First-principles data

bcc titanium was studied in DFT (PBE), where its density of states within about 0.2 eV of the Fermi energy equals 2.285 states/eV per atom, its mean Fermi velocity ⟨vF⟩ equals 2.993 10⁵ m/s, its elastic modulus C11 equals 96.18 GPa, its elastic modulus C12 equals 114.8 GPa and its elastic modulus C44 equals 39.44 GPa.
Ga6SbBi5 (space group Cm) (-4.5% uniaxial strain along [010], other dimensions held) was studied in DFT (PBEsol), where its density of states within about 0.4 eV of the Fermi energy equals 0.089 states/eV per atom and its uniaxial stress (tension positive) equals -3.899 GPa.
Within B3PW91, ordered Ge0.25Si0.75 (space group R3m, rhombohedral) is found to have a computed Eg of 1.65 eV.
Co2FeMnNi4 (space group Pmm2, orthorhombic) (+0.5% [001] uniaxial strain) was studied in DFT (PBEsol), where its mean atomic volume equals 10.6 A^3/atom.
Nb2O9Pb3Sn (space group P4mm, tetragonal) was studied in DFT (PBEsol), where its formation energy from the elements equals -1.89 eV/atom.
Within PET-OMAD-S (machine-learned potential), NbAgSi2 (space group P4/nmm) is found to have a Voigt–Reuss–Hill shear modulus of 67.09 GPa, an E_VRH of 175.1 GPa, an elastic modulus C11 of 226.9 GPa, an elastic modulus C12 of 165.9 GPa, an elastic modulus C13 of 96.84 GPa and an elastic modulus C33 of 197.3 GPa.
WTeO6 (space group P4/mmm) (at 3 GPa) was studied in vdW-DF-cx, where its computed Eg (direct) equals 1.296 eV.
ordered Ga0.5Al0.5N (space group P3m1, trigonal) (-0.5% [1-100] uniaxial strain) was studied in DFT (PBEsol), where its mean transverse strain ε_trans equals 0.124 %.
Within DFT (PBE), LaGaSc2O6 (space group R3) (on the lattice of LaGaAl2O6) is found to have a computed Eg (direct) of 4.561 eV.
Within MACE-MPA-0 (machine-learned potential), sulvanite-type copper niobium sulfide is found to have a longitudinal sound velocity vl (polycrystalline) of 4.247 km s⁻¹, a polycrystalline shear wave velocity of 2.453 km s⁻¹ and an elastic Debye temperature θD of 292.2 K.
InMo4Se8 (space group F-43m, cubic) was studied in DFT (PBEsol), where its mean atomic volume equals 20.8 A^3/atom.
barium aluminosilicate (space group P-3, trigonal) was studied in MS2 (remark: doubtful: it includes the strain energy of another functional's geometry), where its formation energy from the elements equals -2.99 eV/atom. Measurements on BaAl2Si2O8 (phase not stated) find a formation enthalpy of -3.3661 eV/atom (298 K).
Within r2SCAN meta-GGA, β-MnO2 (space group P42/mnm) (-1.5% biaxial strain in the (001) plane) is found to have a maximum local spin moment of 2.361 μ_B. In experiments on unstrained MnO2 (rutile, P42/mnm), the ordered moment is 2.34 μB (for Mn, neutron scattering).
Within EAM (force field), Ti2W5 (space group Fmmm) is found to have a B0 of 221 GPa.
ordered Hf0.8Zr0.2Se2 (space group P-3m1, trigonal) ((0001) plane strained biaxially by +2.4%) was studied in HSE06@PBE, where its computed Eg equals 1.07 eV.
Within DFT (PBE), columbite titania ((010) biaxial strain, ε∥ = +3%, ε⊥ = 0) (remark: doubtful) is found to have an electron effective mass m* of 1.89 m_0. Measurements on unstrained TiO2 (anatase, I41/amd) find an electron mass of 1 m_e (smallest effective mass, slightly oxygen-deficient).